compound & space group & system & theory & remark & result & lab value \\
\hline
orthorhombic Zn4YSr & Immm & - & DFT-LDA & doubtful: it includes the strain energy of another functional's geometry & formation energy per atom -0.27 eV per atom & - \\
cubic zirconium(IV) sulfide & Fd-3m & - & DFT (PBEsol) & without LO-TO splitting & maximum zone-center phonon frequency (no LO-TO splitting) 327 cm^-1 & ZrS2 (1T trigonal (phase I), P-3m1): highest zone-centre phonon 332.7 cm⁻¹ (powder, Raman scattering) \\
β-copper mercury iodide & I-42m & - & r2SCAN meta-GGA & - & highest Γ-point phonon frequency of the simulation cell 135.9 cm^-1 & - \\
cubic trichromium silicide & Fm-3m & - & r2SCAN+rVV10 & doubtful & electronic DOS in a window of about ±0.2 eV centered on the Fermi energy 0.670 states/eV per atom; Fermi-surface average of vF 2.488 10⁵ m/s; degree of spin polarisation around EF -99.98 %; highest spin moment of any atom 2.227 Bohr magnetons & - \\
tetragonal SnNbTa & I4mm & - & DFT (PBEsol) & - & formation energy per atom -0.13 eV per atom & - \\
rhombohedral Zn4BeS4Te & R3m & -2.4% uniaxial strain along [11-20] & HSE06 hybrid DFT & - & softest optical mode frequency at q = 0 (negative if unstable) 37.73 cm^-1 & - \\
orthorhombic ordered CaPd2Si0.5Ge0.5Bi & Amm2 & - & HSE06 hybrid DFT & - & computed band gap 0.00 eV & - \\
monoclinic PtZrHfTe4S2 & Cm & - & rVV10 & - & formation energy per atom -0.70 eV per atom & - \\
cubic Sn3In5Ni4 & P-43m & - & MACE-MPA-0 (machine-learned potential) & - & cell volume per atom 20.2 Å³ per atom & - \\
tetragonal Al3NiCoRu & P4mm & +2% biaxial strain in the (110) plane, other dimensions held & LAK & - & electronic DOS in a window of about ±0.2 eV centered on the Fermi energy 0.332 states/eV per atom & - \\
rhombohedral Zr2N & R-3m & - & r2SCAN meta-GGA & - & formation energy per atom -1.34 eV per atom & - \\
orthorhombic ordered In0.5Ga0.5P0.5Sb0.5 & Pmm2 & -1.5% uniaxial strain along [100] & r2SCAN meta-GGA & without LO-TO splitting & maximum zone-center phonon frequency (no LO-TO splitting) 322 cm^-1 & - \\
tetragonal NbCaO3 & I4/mcm & - & DFT-LDA & doubtful: it includes the strain energy of another functional's geometry & formation energy per atom -3.18 eV per atom & - \\
tetragonal Pd2InAu & P4/mmm & - & DFT-LDA & doubtful & Fermi-surface average of vF 8.027 10⁵ m/s & - \\
CuPtCd4 & P4/mmm & - & DFT (PBEsol) & - & electronic DOS in a window of about ±0.4 eV centered on the Fermi energy 0.389 states/eV per atom; highest Γ-point phonon frequency of the simulation cell 171.1 cm^-1 & - \\
hexagonal CuAuCa2P2 & P-6m2 & -0.5% biaxial strain in the (10-10) plane & DFT (PBEsol) & without LO-TO splitting & maximum zone-center phonon frequency (no LO-TO splitting) 310 cm^-1 & - \\